{"formula": "Al4CuAg", "sg": "P4/mmm", "xc": "DFT (PBEsol)", "volume [Å3/atom]": 17}
{"formula": "ordered Al1.5Ga0.5S2Se", "sg": "Cm", "case": "using the Al3InS4Se2 cell parameters", "xc": "SevenNet-0 (machine-learned potential)", "lowest Γ-point phonon frequency excluding acoustic modes (imaginary reported as negative) [1/cm]": 56.00}
{"formula": "PbGe2Si5", "sg": "Cm", "xc": "DFT (LDA)", "average DOS within approximately ±0.2 eV of the Fermi level [states/eV per atom]": 0.041}
{"formula": "3R-WS2", "sg": "R3m", "case": "+3% biaxial strain in the (0001) plane", "xc": "GFN1-xTB (tight binding)", "remark": "doubtful: it relaxed to a cell whose proportions differ from the given one's by over 8%", "volume [Å3/atom]": 18, "lab value": "unstrained WS2 (R3m): volume = 17.74 Å³/atom (diffraction)"}
{"formula": "manganese monogermanide", "sg": "P213", "case": "at p = 10 GPa", "xc": "CHGNet 0.3.0 (machine-learned potential)", "lowest Γ-point phonon frequency excluding acoustic modes (imaginary reported as negative) [1/cm]": 105.5}
{"formula": "Sc7ZrAs4", "sg": "I-42m", "xc": "DFT (PBEsol)", "remark": "without LO-TO splitting", "top zone-centre optical mode [1/cm]": 311}
{"formula": "AlPt2CdBa", "sg": "I-4m2", "case": "using the BaCdPt2In cell parameters", "xc": "r²SCAN+D3(BJ)-ATM", "calculated band gap Eg [eV]": 0.0}
{"formula": "Al2Ba3", "sg": "P-3m1", "case": "using the Ba3Mg2 cell parameters", "xc": "DFT (PBEsol)", "calculated band gap Eg [eV]": 0.0}